DFT results

compound	symmetry	system	lab value	functional	remark	result
triclinic Li$_3$Te$_4$NbO$_{12}$	P1	-	-	DFT (PBE)	-	volume per atom 14.6 A^3/atom
cubic intermetallic Li$_2$InSn	Fm$\bar{3}$m	-	-	SevenNet-l3i5 (machine-learned potential)	-	softest optical mode frequency at q = 0 (negative if unstable) 49.56 cm-1
NbPI	P3m1	-	-	r2SCAN meta-GGA	-	average DOS within approximately ±0.2 eV of the Fermi level 0.949 states/eV per atom; average v$_F$ 3.088 10⁵ m/s
cubic nickel	Fm$\bar{3}$m	-	ordered moment 0.62 μB (for Ni, neutron scattering)	revPBE	-	average DOS within approximately ±0.2 eV of the Fermi level 1.658 states/eV per atom; average v$_F$ 2.867 10⁵ m/s; DOS spin polarization near E$_F$ -79.18 %; largest single-site spin moment (m$_{max}$) 0.707 Bohr magnetons
hexagonal intermetallic Ni$_3$GaBi	P$\bar{6}$m2	-	-	DFT-LDA	-	volume per atom 14.7 A^3/atom
trigonal Hg$_2$ZnS$_2$Se	P3m1	-2% uniaxial strain along [1-100]	-	Stillinger-Weber (force field)	-	volume per atom 24.1 A^3/atom
orthorhombic InAl$_3$P$_2$As$_2$	Pmm2	at 0.5 GPa	-	HSE06@PBE	-	calculated bandgap energy 1.78 eV
orthorhombic Ti$_2$HfCN$_2$	Immm	at 4 GPa	-	DFT (PBE)	-	volume per atom 10.4 A^3/atom
purple plague (AuAl2)	Fm-3m	+0.5% uniaxial strain along [111]	-	optB88-vdW	-	average DOS within approximately ±0.2 eV of the Fermi level 0.311 states/eV per atom; average v$_F$ 11.01 10⁵ m/s; E$_{strain}$ 0.211 meV atom⁻¹; applied uniaxial stress (σ > 0 for tension) 0.674 GPa
monoclinic Sc$_4$InAlN$_6$ (scandium indium aluminum nitride)	Cm	-	-	PET-OMAD-S (machine-learned potential)	-	volume per atom 10.9 A^3/atom
cubic iridium monosilicide	P2$_1$3	+1% uniaxial strain along [001]	unstrained IrSi (Pnma): volume 13.99 Å³/atom (diffraction)	r2SCAN meta-GGA	-	volume per atom 13.4 A^3/atom
pyrite-type silicon diphosphide	Pa$\bar{3}$	-	-	DFT (PBEsol)	-	formation energy -0.21 eV atom⁻¹
monoclinic TaIrO$_4$ (tantalum iridium oxide)	P2$_1$/c	at 10 GPa	-	r2SCAN meta-GGA	-	unit-cell parameter a 4.944 Å; b lattice parameter 4.907 Å; unit cell dimension c 4.921 Å; D$_{calc}$ 12.16 g/cm3; mean nearest-neighbour (NN) spacing 1.994 Å; minimum distance from Ta to its nearest neighbors 1.977 Å
tetragonal MgCuPCl	P4/mmm	-	-	PBE+D3	-	average DOS within approximately ±0.2 eV of the Fermi level 0.651 states/eV per atom; average v$_F$ 3.923 10⁵ m/s
rock-salt CaTe	Fm-3m	+2% uniaxial strain along [001], other dimensions held	-	GW (G0W0 from PBE)	-	calculated E$_g$^dir 3.962 eV
tetragonal HfZrGe$_2$O$_8$	I$\bar{4}$	+0.8% biaxial strain in the (001) plane	-	revTPSS	doubtful	directionally averaged hole effective mass (harmonic mean) 3.284 m_0
tetragonal HgCdS$_2$ (mercury cadmium sulfide)	P4/mmm	-	-	DFT (PBE)	-	average DOS within approximately ±0.2 eV of the Fermi level 0.253 states/eV per atom; average v$_F$ 5.202 10⁵ m/s
rock-salt TiN	Fm-3m	+1.8% shear strain between [110] and [001]	-	MEAM (force field)	-	softest optical mode frequency at q = 0 (negative if unstable) 467.9 cm-1
Mo2S3Se	P21/m	-	-	GFN1-xTB (tight binding)	doubtful: it relaxed to a cell whose proportions differ from the given one's by over 8%	volume per atom 18.5 A^3/atom
monoclinic Hf$_2$Ru$_5$N$_7$ (hafnium ruthenium nitride)	C2/m	-	-	DFT (PBE)	doubtful	formation energy -0.01 eV atom⁻¹
BaCaTi2O6	Fm-3m	on the lattice of BaSrTi2O6	-	DFT (PBE)	-	calculated E$_g$^dir 1.796 eV
monoclinic In$_6$PAs$_5$	Pm	+4.5% shear strain between [001] and [100]	-	DFT (PBEsol)	-	E$_{strain}$ 4.011 meV atom⁻¹; tangential stress 1.037 GPa
Cd2HgS2Se	P3m1	-	-	PET-OMat-S (machine-learned potential)	without LO-TO splitting	highest-frequency Γ mode without LO–TO splitting 270 cm-1
monoclinic GaAl$_2$AsSb$_2$	Pm	-	-	PET-OMat-S (machine-learned potential)	without LO-TO splitting	highest-frequency Γ mode without LO–TO splitting 336 cm-1
orthorhombic In$_3$GaP$_4$ (indium gallium phosphide)	Pmmm	at 3 GPa	-	PW91	-	volume per atom 20.4 A^3/atom
monoclinic Na$_2$VF$_6$ (sodium vanadium fluoride)	C2/m	-	-	DFT (PBE)	-	calculated bandgap energy 0.00 eV
trigonal Al$_3$AsSb$_2$	P3m1	-	-	DFT (PBEsol)	-	directionally averaged hole effective mass (harmonic mean) 0.182 m_0; shear modulus (VRH average) 31.16 GPa; Young's modulus (Voigt–Reuss–Hill average) 79.32 GPa; C11 104.3 GPa; C12 36.54 GPa
trigonal GeSi$_2$	P3m1	+2% uniaxial strain along [0001]	-	GFN1-xTB (tight binding)	-	electron effective mass m* 0.32 m_0
FeCo3	P4/mmm	+2% biaxial strain in the (100) plane	-	AM05	-	average DOS within approximately ±0.2 eV of the Fermi level 1.118 states/eV per atom; average v$_F$ 2.921 10⁵ m/s; DOS spin polarization near E$_F$ -70.74 %; largest single-site spin moment (m$_{max}$) 2.622 Bohr magnetons
HfGeSi2O8	Imm2	+1% biaxial strain in the (001) plane	-	HSE06@PBE	-	calculated bandgap energy 4.51 eV
monoclinic SnSi$_3$O$_8$	C2/m	-	-	vdW-DF-C09	-	calculated E$_g$^dir 2.815 eV
trigonal strontium zinc oxide	P3m1	at 0.5 GPa	-	DFT-LDA	doubtful	directionally averaged hole effective mass (harmonic mean) 5.677 m_0